Calculated properties

When Ru2Si (P-62m) is calculated with r2SCAN, the ΔH_f is -0.33 eV/atom.
When AuAlSe2 (P-4m2, tetragonal) is calculated with r2SCAN+rVV10 (remark: without LO-TO splitting), the highest optical phonon frequency at Γ is 298 cm⁻¹.
When PtRhAl2 (I4/mmm, tetragonal) is calculated with r2SCAN, the wavenumber of the lowest-lying optical phonon at the Brillouin zone centre (negative if imaginary) is 56.54 cm⁻¹.
When ZrAs (R3m, rhombohedral) is calculated with PBEsol, the resistivity–mean free path product in the basal plane is 43.54 10⁻¹⁶ Ω m², the ρ_0λ along c is 71.35 10⁻¹⁶ Ω m² and the total energy with respect to the P63/mmc structure is 34.71 meV atom⁻¹.
We ran WC on VMoGe4 (C2/m, monoclinic) (remark: doubtful: it includes the strain energy of another functional's geometry) and found that its ΔH_f is -0.23 eV/atom.
We ran HSE06 on KSmSe2 (R-3m, rhombohedral) (at 0.5 gigapascals) and found that its average DOS within approximately ±0.2 eV of the Fermi level is 0.736 states/eV per atom, its spin polarisation near the Fermi level is 98.91 % and its largest single-site spin moment (m_max) is 5.392 μB.
When Ti3Si (Pm-3n, cubic) (cell parameters taken from V3Si) is calculated with PBEsol+SOC, the average DOS within approximately ±0.2 eV of the Fermi level is 1.166 states/eV per atom.
When La4Pt2Si5Ge (Fmm2, orthorhombic) is calculated with PET-OMat-S (machine-learned potential), the average volume per atom is 22.3 Å3/atom.
We ran HSE06 on MgTl2Cl4 (C2/m, monoclinic) and found that its calculated E_g is 4.17 eV.
When LiGaI4 (I-4, tetragonal) is calculated with PBEsol (remark: doubtful: it relaxed to a cell whose proportions differ from the given one's by over 8%), the mean electronic dielectric constant ε_∞ is 3.991, the long-wavelength index of refraction (isotropic average) is 1.998 and the optical anisotropy Δn (n_e − n_o) is 0.058.
We ran PBEsol on TiHfTaGe6 (P2, monoclinic) (at 3 gigapascals) and found that its calculated E_g is 0.00 eV.
We ran r2SCAN on TaRh2Al3 (P4mm, tetragonal) and found that its average volume per atom is 14.5 Å3/atom.
When Hf2CrN (P63/mmc, hexagonal) is calculated with r2SCAN+rVV10 (remark: not the ground state), the average volume per atom is 15.2 Å3/atom.
We ran r2SCAN on AuCu2In (P4/mmm, tetragonal) (cell parameters taken from AuAg2In) and found that its average DOS within approximately ±0.2 eV of the Fermi level is 0.305 states/eV per atom and its average v_F is 11.28 10⁵ m/s.
When MnGe (P6/mmm, hexagonal) is calculated with HSE06, the average DOS within approximately ±0.2 eV of the Fermi level is 0.346 states/eV per atom, the spin polarisation near the Fermi level is -5.94 % and the largest single-site spin moment (m_max) is 4.122 μB. Experiment gives MnGe (B20, P213) an ordered moment of 1.81 μB (for Mn, neutron powder diffraction).
We ran r2SCAN+SOC on CuAgIn2S4 (I-4, tetragonal) and found that its average volume per atom is 22.8 Å3/atom.